{"compound": "Fe2NiSn", "space_group": "F-43m", "method": "DFT-HSE06", "volume [Å³/atom]": 14}
{"compound": "ordered Sr0.75Ca0.25Se2", "space_group": "P2", "system": "uniaxial [001] strain of +2.4%", "method": "SG4", "volume [Å³/atom]": 27}
{"compound": "Zn4In3HgAl4", "space_group": "I4mm", "method": "DFT-PBEsol", "volume [Å³/atom]": 19}
{"compound": "CsKNa2Te2", "space_group": "P-3m1", "method": "DFT-r2SCAN", "volume [Å³/atom]": 38}
{"compound": "AcSCl", "space_group": "F-43m", "system": "(111) biaxial strain, ε = -1%", "method": "BEEF-vdW", "volume [Å³/atom]": 30}
{"compound": "ZrRu2Zn", "space_group": "P4/mmm", "method": "DFT-PBEsol", "volume [Å³/atom]": 15}
{"compound": "Mg3Zn3S2Se4", "space_group": "Cm", "system": "uniaxial [010] strain of +2%", "method": "DFT-PBEsol", "volume [Å³/atom]": 23}
{"compound": "beta-V2O5", "space_group": "P21/m", "system": "uniaxial [100] strain of -1.2%", "method": "PET-MAD-S 1.6+D3(BJ) (machine-learned potential)", "volume [Å³/atom]": 11, "experiment": "unstrained V2O5 (Pmmn): volume 12.65 Å³/atom (diffraction)"}
{"compound": "MgCdSeS", "space_group": "P1", "method": "PET-MAD-S 1.6 (machine-learned potential)", "volume [Å³/atom]": 25}
{"compound": "ordered AlTe0.5Se0.5", "space_group": "R3m", "method": "r2SCAN+D3(BJ)", "volume [Å³/atom]": 28}
{"compound": "ordered PbSe0.75Te0.25", "space_group": "Cmmm", "method": "DFT-HSE06", "volume [Å³/atom]": 31}
{"compound": "Lu2ZnSb", "space_group": "Amm2", "method": "PET-OMAD-S (machine-learned potential)", "volume [Å³/atom]": 23}
{"compound": "In4AuSb5", "space_group": "R3m", "method": "HISS", "volume [Å³/atom]": 33}
{"compound": "CaAu3Ga2", "space_group": "Cmmm", "method": "r2SCAN+SOC", "volume [Å³/atom]": 19}
{"compound": "PtSSe", "space_group": "R-3m", "method": "rVV10", "volume [Å³/atom]": 21}
{"compound": "Ga3BP4", "space_group": "P-4m2", "system": "(001) biaxial strain, ε = +1.5%", "method": "rSCAN", "volume [Å³/atom]": 18}